Calculated properties

Formula, Symmetry, Case, Method, Remark, Result, expt.
SnCoAg, No. 139, -, PET-OMat-S (machine-learned potential), -, cell volume per atom 17.2 Å^3/atom, -
CuPt-ordered AlGaAs2, -, -0.75% uniaxial strain along [0001], DFT (PBE), -, calculated direct band gap 0.652 eV, -
WN, No. 186, -, DFT (PBE), -, density of states within about 0.2 eV of the Fermi energy 0.691 states/eV per atom; mean carrier speed at the Fermi energy 3.905 10⁵ m/s, -
CuAuSb, No. 25, -, DFT (PBEsol), -, a 4.051 Å; lattice constant b 4.211 Å; length of lattice vector c 6.441 Å; density ρ 11.55 g/cm3; average nearest-neighbour interatomic distance 2.669 Å; distance from gold to the closest atom in its first coordination shell 2.622 Å, -
rock-salt SrSe, -, -1.2% uniaxial strain along [001], DFT (PBEsol), -, density ρ 4.696 g/cm3; average nearest-neighbour interatomic distance 3.061 Å; distance from strontium to the closest atom in its first coordination shell 3.061 Å; longest center-to-vertex distance in the Sr coordination polyhedron 3.102 Å; mean transverse strain ε_trans 0.148 %, unstrained SrSe (Fm-3m): density = 4.54 g/cm³
cubic BaTiO3, Pm-3m, +2.25% shear strain between [110] and [001], PBE+U, -, strain energy 2.462 meV/atom; shearing stress 2.630 GPa, -
Mo2S3Se, No. 187, -, HSE06@PBE, -, calculated band gap 1.23 eV, "Mo2S3Se (alloy, P63/mmc): optical gap = 1.79 eV (1 layer, photoluminescence)"
LiMn2S4, Fd-3m, -0.75% uniaxial strain along [110], DFT (PBE), doubtful, density of states within about 0.4 eV of the Fermi energy 0.486 states/eV per atom; degree of spin polarisation around EF -67.44 %, -
Cu2InGaO4, C2/m, +1% uniaxial strain along [001], DFT (r2SCAN), doubtful, hole eff. mass (directional harmonic avg.) 2.646 m_0, -
InAgCl4, No. 12, +1.5% biaxial strain in the (100) plane, PET-OMAD-S+D3(BJ) (machine-learned potential), -, lowest ω_opt(Γ) (< 0 if imaginary) 34.88 1/cm, -
Al2GaInP4, No. 111, -3.6% uniaxial strain along [001], GW (G0W0@PBE), -, calculated band gap 1.98 eV, -
GdNb2Pd8Cu, I4/mmm, -, PBE+U, -, a 4.008 Å; length of lattice vector c 24.33 Å, -
TaCoBa4O8, No. 65, -, PBE+U, -, net magnetization 0.00 μB/atom, -
HgPbSSe, No. 156, -, DFT (PBEsol), -, calculated direct band gap 0.727 eV, -
VCaCsF6, No. 74, -, PBE+U, -, enthalpy of formation -3.58 eV/atom, -
CrMoN, No. 129, -, DFT (PBE), -, density of states within about 0.2 eV of the Fermi energy 0.560 states/eV per atom, -